Calculated properties

C15 TaV2 [Fd-3m] by DFT (PBEsol) → atomic volume 14.6 Å³/atom [measured: volume = 15.29 Å³/atom (diffraction)]